Formula; Space group; Case; Method; Remark; Result; experiment
La2(CN2)NI; #65; -; r2SCAN; -; volume per atom 19.8 Å^3/atom; -
Pd3PbBiS2; #166; -; r2SCAN; -; volume per atom 21.3 Å^3/atom; -
Co3Ni; #194; transition: Curie; r2SCAN disordered spins, mean field; -; Curie temperature TC in the mean-field approximation from the spin-disordered state 2625 K; -
alpha-NaFeO2; R-3m; -; r2SCANh; -; "maximum atomic magnetic moment μ_max 4.03 μB; μ0M 1.39 T; lowest energy among non-FM spin configurations, referenced to FM 17 meV per magnetic atom"; "saturation moment per atom = 1.25 μB (in a saturating field, pulsed-field magnetization to 25 T); NaFeO2 (β, Pna21): ordered moment = 4.2 μB (for Fe, 290 K)"
LiNi3O6; #12; -; r2SCAN+U; the magnetic order is undecided; magnetic moment 0.10 Bohr magnetons per atom; -
Ag2ZnI4; I-4; -; PBE; -; formation energy -0.42 eV per atom; -
K2Mn5Cl12; #2; -; r2SCAN+U+rVV10; -; magnetic moment 0.00 Bohr magnetons per atom; -
K2MgH4; I4/mmm; -; DD-RSH-CAM; -; computed energy band gap 6.12 eV; -
In2CrTe4; #5; -; r2SCAN+rVV10; the magnetic order is undecided; magnetic moment 0.00 Bohr magnetons per atom; -
SbBr2F; #62; -; r2SCAN+D4; -; crystallographic density Dx 4.30 g/cc; -
LiH2PO2; #12; -; r2SCAN+rVV10; -; computed min. direct gap 5.70 eV; -
ZrNb3; #225; -; r2SCAN; -; formation energy 0.09 eV per atom; -
VOF; #31; -; r2SCAN+U+rVV10; -; "maximum atomic magnetic moment μ_max 1.52 μB; μ0M 0.71 T; lowest energy among non-FM spin configurations, referenced to FM 4 meV per magnetic atom"; -
Mn2CrCl7; #166; -; r2SCAN+rVV10; -; magnetic moment 0.80 Bohr magnetons per atom; -
CsV3Sn4Sb; #191; -; r2SCAN; -; "crystallographic density Dx 5.77 g/cc; E_compound − E_competing phases 66 meV/atom; E_coh per atom 3.55 eV per atom; electronic DOS g(EF) 0.48 per eV per atom"; -
RbSnIO6; #149; -; PBE; -; formation energy -1.01 eV per atom; -